DFT results

## L12 Ni₃In, (111)-oriented surface, t_film = 8.6 Å
PET-OMat-S (machine-learned potential) results
surface energy per unit area: 1.28 J/m²

## MnB2 in P6/mmm, neutral N interstitial, 24-atom cell
vdW-DF-cx results
electronic density of states near the Fermi level (within about 0.4 eV): 0.460 states/eV per atom
DOS spin polarization near E_F: -7.54 %
total magnetization of the cell: 0.852 Bohr magnetons
highest spin moment of any atom: 2.050 Bohr magnetons

## TiW₂CN₂ in P6̄m2, (112̄0)-oriented surface, t_film = 7.2 Å
DFT (r2SCAN) results
WF: 4.46 eV

## CsRbSn₄Cl₅Br₅ in P1
PET-OMat-S (machine-learned potential) results
compression modulus: 6 GPa

## Li₄Fe₄S₄TeSe₃ in P3m1
DFT (PBE) results
average volume per atom: 19.0 Å^3/atom

## In₂PSb in R3m
DFT (PBEsol) results
average volume per atom: 29.9 Å^3/atom

## La₇RuPdTe₂ in Cm, neutral missing lanthanum atom (site 1 of 7), cell size N_atoms = 33
DFT (LDA) results
remark: doubtful: the average over energy may be far from the value at the Fermi level itself, and can even change the other way
electronic density of states near the Fermi level (within about 0.4 eV): 1.046 states/eV per atom

## t-zirconia, vanadium at the zirconium position, sublattice concentration 1/8
PBE0 results
remark: doubtful
computed maximum gap around the Fermi energy: 3.523 eV
experiment: undoped ZrO2 (tetragonal, P42/nmc): band gap 5.8 eV

## Mg₂Sn₃O₈ in P6₃mc, zinc at the magnesium position (4-fold site), sublattice concentration 1/4
DFT (r2SCAN) results
cell length a: 6.248 angstrom
lattice constant c: 9.322 angstrom
⟨d_NN⟩ (dopant site, 4-fold coordination): 2.030 angstrom
change in cell volume per atom: -0.030 %

## Li₂TaNbO₆ in R3
DFT (PBE) results
computed VBM–CBM gap: 3.53 eV

## PtNiTe₂ in P3̄m1, neutral platinum-on-nickel antisite defect, cell size N_atoms = 36
DFT (PBE) results
electronic density of states near the Fermi level (within about 0.4 eV): 0.625 states/eV per atom

## Zn₂HfSnO₆ in R3, neutral missing zinc atom (site 2 of 2), cell size N_atoms = 40
DFT (PBE) results
average nearest-neighbor outward relaxation at the defect site: 0.213 angstrom
largest atomic shift in the host crystal: 0.253 angstrom

## Al₅InSb₆ in P31m, (101̄0)-oriented surface, t_film = 13.1 Å
DFT (LDA) results
VBM depth below vacuum: 5.10 eV

## Ta3NbO10 in Cm, N substituting for O (site 4 of 8), 5% N
DFT (PBE) results
total magnetization of the cell: 1 Bohr magnetons
highest spin moment of any atom: 0.461 Bohr magnetons

## Nb3V3Ga2 in R32
DFT (PBE) results
computed VBM–CBM gap: 0.00 eV

## HfTi₃N₄ in C2/m, (010)-oriented surface, t_film = 6.1 Å
DFT (PBEsol) results
avg. NN distance r_NN: 2.012 angstrom
vertical distance between the film's topmost and bottommost nuclei: 4.529 angstrom
minimum interatomic distance: 1.944 angstrom

## ScInN₂ in P4/mmm
DFT (PBE) results
average volume per atom: 12.4 Å^3/atom

## LaRh₃B in Pm3̄m, oxygen at the boron position, 25% O-doped
PW91 results
remark: doubtful
electronic density of states near the Fermi level (within about 0.4 eV): 0.733 states/eV per atom

## InGaS₂ in P3̄m1
PBE+D3 results
computed VBM–CBM gap: 1.00 eV

## Pb3Sn2GeP6 in P31m
DFT (LDA) results
remark: doubtful: the cell and its end members may not have kept one structure
ΔH_mix relative to PbSnP₂ (P3m1) and PbGeP₂ (P3m1): -4.394 meV/atom

## cubic silicon diphosphide, (001)-oriented surface, t_film = 11.4 Å
MS2 results
VBM depth below vacuum: 4.98 eV

## IrCo₂Ni₃Al₆ in Fmmm
DFT (PBE) results
electronic density of states near the Fermi level (within about 0.4 eV): 0.506 states/eV per atom
DOS spin polarization near E_F: -8.54 %
highest spin moment of any atom: 0.484 Bohr magnetons

## BiSbSe₂Te in C2/m, 2D sheet, 2 ML
PBE+D3(BJ) results
computed VBM–CBM gap: 0.52 eV
experiment: bulk BiSbSe2Te (alloy, R-3m): band gap 0.26 eV (5 K, onset of infrared transmittance)

## InAlPAs in R3m, silicon at the phosphorus position (next to 1 Al and 3 In), sublattice concentration 1/8
DFT (PBE) results
remark: doubtful
total magnetization of the cell: 0.404 Bohr magnetons
highest spin moment of any atom: 0.041 Bohr magnetons